First-principles data

- cesium (Cs) [P63/mmc, hexagonal]: PET-OMat-S (machine-learned potential) cell volume per atom 116.3 A^3/atom; vs observed: Cs (Im-3m): volume 111.66 Å³/atom (78 K, diffraction)
- Li2ClBr [R-3m, rhombohedral], applied [1-100]–[0001] shear of +1.5%: GGA-PBE static k value 17.5
- Ga2AlBN4 [Cm]: GGA-PBEsol static k value 16.5
- MoSi2-type HfPd2, +0.8% biaxial strain parallel to (001): GGA-PBE density of states within about 0.2 eV of the Fermi energy 0.605 states/eV per atom, average vF 4.198 10⁵ m/s, elastic strain energy 1.396 meV per atom, avg. in-plane stress (+ = tension) 1.932 GPa
- GaAlSb2 [P-4m2, tetragonal], +2% uniaxial deformation along [110]: DFT-LDA elastic strain energy 2.224 meV per atom, uniaxial tensile stress (negative in compression) 1.287 GPa
- Cs2Ag2TiS4 [P42/mcm, tetragonal]: HSE06 hybrid DFT calculated Eg^dir 2.903 eV
- Ru3Pt [Pmm2, orthorhombic]: r2SCAN meta-GGA cell volume per atom 13.9 A^3/atom
- W2MoGe2Si4 [Cm]: GGA-PBEsol enthalpy of formation -0.36 eV/atom
- TaTi4C5 [R-3m, rhombohedral], +3% uniaxial deformation along [0001]: PET-MAD-S 1.6 (machine-learned potential) cell volume per atom 10.6 A^3/atom
- WMoSi4 [P2, monoclinic], +3% biaxial strain parallel to (001), zero out-of-plane strain: GGA-PBE calculated VBM–CBM gap 0.00 eV
- In3AlGaN2As3 [Cm]: DFT-LDA (remark: doubtful: it includes the strain energy of another functional's geometry) enthalpy of formation -0.32 eV/atom
- CdSrF2I2 [R-3m]: GGA-PBEsol crystallographic density Dx 5.133 g cm⁻³, mean NN distance 2.709 Å, lattice parameter along the a axis 4.039 Å, c lattice constant 33.79 Å, mean bond length between the Cd site and its 6 nearest neighbours 2.935 Å
- AgPbSn [Fmmm]: LDA (VWN) density of states within about 0.2 eV of the Fermi energy 0.403 states/eV per atom
- Ta3Al3C5 [P63/mmc, hexagonal], in the unit cell of Zr3Al3C5: GGA-PBEsol density of states within about 0.4 eV of the Fermi energy 0.299 states/eV per atom
- cupric oxide (CuO) [P42/mmc, tetragonal], +4.5% biaxial strain parallel to (100): TPSS density of states within about 0.2 eV of the Fermi energy 0.557 states/eV per atom, average vF 3.002 10⁵ m/s
- RbH2PO3Te [Cm, monoclinic]: MACE-MPA-0 (machine-learned potential) lowest optical-branch frequency at the BZ center (negative for an imaginary mode) 52.28 cm^-1
- GaP [R-3m], +2% biaxial strain in the (11-20) plane: HSE06@PBE calculated VBM–CBM gap 1.20 eV; vs observed: unstrained GaP (F-43m): band gap 2.35 eV (an indirect gap, at 1.3 K)
- BaSrZr2O6 [Amm2, orthorhombic]: GGA-PBEsol electron band mass 0.53 m_0
- normal spinel magnesium orthostannate [Fd-3m, cubic]: GGA-PBE lattice parameter along the a axis 8.666 Å, crystallographic density Dx 4.721 g cm⁻³, mean NN distance 2.025 Å; vs observed: a = 8.6 Å (H1_1 (spinel type), diffraction), density 4.74 g/cm³
- In2PO5 [P-1], -1.5% biaxial strain in the (001) plane, other dimensions held: GGA-PBEsol (remark: doubtful) hole effective mass mh* harmonically averaged over directions 2.132 m_0
- ErNi4Ag [F-43m, cubic], -0.5% biaxial strain parallel to (001): GGA-PBEsol crystallographic density Dx 10.56 g cm⁻³, mean NN distance 2.544 Å, d_min(Ag–first shell) 2.829 Å, distance from Ag to its farthest first-shell neighbor 2.964 Å, lattice strain perpendicular to the (001) planes 0.615 %
- PtAsCu6 [Fm-3m, cubic], in the unit cell of PdPtCu6: vdW-DF-cx density of states at the Fermi energy 0.349 states/eV per atom
- orthorhombic dinickel germanide, -0.5% biaxial strain parallel to (100): GGA-PBE distance from Ni to its farthest first-shell neighbor 2.850 Å, lattice strain perpendicular to the (100) planes 0.858 %
- Rb5Cl3Br2 [Immm, orthorhombic], +0.5% biaxial strain parallel to (001): GGA-PBEsol (remark: doubtful) hole effective mass mh* harmonically averaged over directions 1.912 m_0